Computed values

crystal; symmetry; case; lab value; method; remark; result
rhombohedral indium(II) sulfide; R3̄m; -; -; r²SCAN+rVV10; -; net spin moment 0.00 μB/atom
rhombohedral thallium(I) tricyanomethanide; R3̄c; -; -; r²SCAN; -; net spin moment 0.00 μB/atom
tetragonal Bi₂GeTe₃; P4/mmm; -; -; r²SCAN with spin-orbit coupling; -; E_inv (r2SCAN, negative for inverted bands) -1.19 eV
hexagonal sodium lithium carbonate; P6₃/m; -; NaLiCO3 (P1): volume 10.78 Å³/atom (295 K, diffraction); HSE06+D3; -; volume 10.5 A^3/atom
monoclinic KCuI₄; Cm; -; -; r²SCAN+rVV10, from the optical spectrum; -; plasma frequency of the conduction electrons 4.03 eV
syngenite (K₂Ca(SO₄)₂·H₂O); -; -; volume 13.24 Å³/atom (diffraction); r²SCAN; -; volume 13.1 A^3/atom
orthorhombic PbMgF₄; Cmc2₁; wavelength: 1064; -; at 1064 nm, r²SCAN carried to HSE06's gap by Miller's rule; -; "effective NLO coefficient at 1064 nm for optimised phase-matching angles 0.31 pm/V; phase-matched figure of merit d_eff²/n³ at 1064 nm 0.02 pm²/V²; powder SHG coefficient at 1064 nm 0.27 pm/V; maximum SHG coefficient d for parallel pump and harmonic polarizations at 1064 nm 0.35 pm/V"
hexagonal Nd₃HfSb₅; P6₃/mcm; -; -; r²SCAN+rVV10; -; "mass per unit volume 8.28 g cm⁻³; energy relative to the most stable decomposition products 20 meV per atom; total density of states (TDOS) at EF 0.37 per eV per atom"
NaSi5BO12; P21; -; -; r²SCAN, of the electrons alone, at long wavelengths; -; "optical birefringence 0.017; index of refraction 1.441"
triclinic bismuth orthotantalate; P1̄; temperature: 300; -; r²SCAN; -; "r2SCAN-BTE phonon thermal conductivity at room temperature, maximised over all directions 2.51 W m-1 K-1; isotopically pure average lattice thermal conductivity at room temperature (r2SCAN, BTE) 2.12 W m-1 K-1; fractional four-phonon contribution to the inverse lifetime of heat-carrying phonons at room temperature from Boltzmann transport theory at the r2SCAN level 11 %; phonon mean free path at 50% cumulative lattice thermal conductivity at room temperature (BTE, r2SCAN) 9.3 nm"
tetragonal Pt₅CdSb; P4/mmm; -; -; linear response in PBEsol; -; electron-phonon interaction constant λ 0.24
rhombohedral K₃AuPo₂; R3̄c; gap: own, wavelength: 589, thickness: 500; -; r²SCAN+rVV10 with independent particles and r²SCAN+rVV10's gap; -; electronic contribution to the relative permittivity at the independent-particle level 5.40
tetragonal palladium(II) oxide chloride; I4₁/amd; -; -; rev-vdW-DF2; -; "mass per unit volume 4.98 g cm⁻³; energy relative to the most stable decomposition products 43 meV per atom"
Sm2OSeF2; P63/m; -; -; r²SCAN; 4f moments left out; net spin moment 0.00 μB/atom
orthorhombic NiCoF₄; Cmmm; -; -; r²SCAN+U; -; computed band gap Eg 3.84 eV
orthorhombic RbAuTe; Pmma; -; -; r²SCAN, of the electrons alone, at long wavelengths; -; optical birefringence 0.978
rhombohedral potassium tin trichloride; R3c; -; -; r²SCAN+rVV10; -; net spin moment 0.00 μB/atom
orthorhombic K₂InBr₃; Immm; -; -; the Bethe-Salpeter equation (on r²SCAN's bands); -; "lowest singlet exciton binding energy from the Bethe–Salpeter equation 0.977 eV; splitting between the lowest singlet and the lowest bright exciton 0.000 meV; energy difference ΔE between the first non-dark singlet state and the lowest singlet state 0.000 meV; total oscillator strength per unit volume of the lowest-energy bright exciton 3.46 per nm³; f_osc (first bright exciton, optimal polarization) 10.4 per nm³; E(S1) − E(T1) 550.8 meV"
Li3CoF5; P21; -; -; r²SCAN+U; -; "maximum atomic magnetic moment μ_max 2.64 Bohr magnetons; net magnetization 0.00 T; ferromagnetic stabilization energy relative to the lowest competing magnetic order -1 meV per magnetic atom"
hexagonal lanthanum monochloride; P6₃/mmc; -; -; r²SCAN+rVV10; -; volume 25.0 A^3/atom
tetragonal scandium orthotantalate; I4̄m2; temperature: 300; -; Boltzmann equation in r²SCAN; -; directionally averaged lattice thermal conductivity κL at room temperature from the r2SCAN phonon BTE 12.51 W m-1 K-1
LaNi3Rh2; Cmmm; -; -; r²SCAN; -; enthalpy of formation -0.33 eV atom⁻¹
cubic Sc₂TcZn; Fm3̄m; -; -; GGA-PBEsol; -; line resistivity at 8 nm linewidth and 300 K (square cross-section) 31.5 micro-ohm cm
rhombohedral Mg₂P₂Se₆; R3̄; -; -; r²SCAN+rVV10; -; static k value 8.7